Computed values

Compound; Symmetry; Case; Method; Remark; Result; experiment
cubic PbTiO3; -; at 7.5 gigapascals; GLLB-SC; -; calculated min. direct gap 3.045 eV; -
alpha-LiAlO2; -; uniaxial strain ε = -0.5% along [0001]; DFT (PBE); -; "lattice parameter a 2.826 Å; lattice parameter c 14.27 Å; density ρ 3.329 g/cm3; mean nearest-neighbour distance 1.975 Å; minimum first-shell distance around Al 1.928 Å; distance from aluminum to the furthest atom in its first coordination sphere 1.928 Å"; "unstrained LiAlO2 (R-3m): a = 2.8, c = 14.216 Å (powder, X-ray diffraction); unstrained LiAlO2 (α, R-3m): density 3.401 g/cm³"
ordered In0.8Al0.2P; R3m; uniaxial strain ε = -1% along [0001]; DFT (PBEsol); -; "lattice parameter a 4.108 Å; lattice parameter c 49.73 Å; density ρ 4.395 g/cm3; mean nearest-neighbour distance 2.482 Å; minimum first-shell distance around P 2.349 Å; distance from phosphorus to the furthest atom in its first coordination sphere 2.547 Å"; -
zincblende HgSe; -; biaxial ε_∥ = -0.75%, (001) plane; DFT-LDA; -; softest optical mode frequency at q = 0 (negative if unstable) 132.0 cm⁻¹; -
SnCdSSe; Pm; biaxial ε_∥ = +1.5%, (001) plane; rev-vdW-DF2; -; "density of states within about 0.2 eV of the Fermi energy 0.064 states/eV per atom; strain energy 1.365 meV per atom; mean in-plane stress σ_∥ (positive = tensile) 0.662 GPa"; -
Pb2GeSe3; P3m1; 33% unlike-species pairs, P3m1 ordering; DFT (PBE); -; formation energy per atom -0.43 eV per atom; -
ordered AlP0.5As0.5; P3m1; -; CHGNet 0.3.0+D3(BJ) (machine-learned potential); -; average volume per atom 21.3 Å3/atom; -
Sr2TiRuO6; I4/m; -1.2% biaxial strain in the (001) plane; SevenNet-0 (machine-learned potential); -; average volume per atom 12.2 Å3/atom; -
zinc indium gallium oxide Zn3InGaO6; R3m; uniaxial ε_[0001] = +3%, ε_⊥ = 0; DFT (PBE); doubtful: the differences between the cells may be largely numerical noise or rounding; directional harmonic mean hole mass ⟨1/m_h*⟩⁻¹ 0.849 m_e; -
Ir4In5Ga3; P-43m; -; DFT-LDA; doubtful: it includes the strain energy of another functional's geometry; formation energy per atom -0.10 eV per atom; -
ordered Sc0.75Al0.25N; P-43m; uniaxial strain ε = +0.75% along [110]; SevenNet-0+D3(BJ) (machine-learned potential); -; "strain energy 0.346 meV per atom; longitudinal stress in uniaxial tension (+) or compression (−) 1.108 GPa"; -
ordered Cd0.5Zn0.5S; P3m1; biaxial ε_∥ = +4.5%, (11-20) plane; DFT (PBEsol); -; average electron effective mass 0.12 m_e; -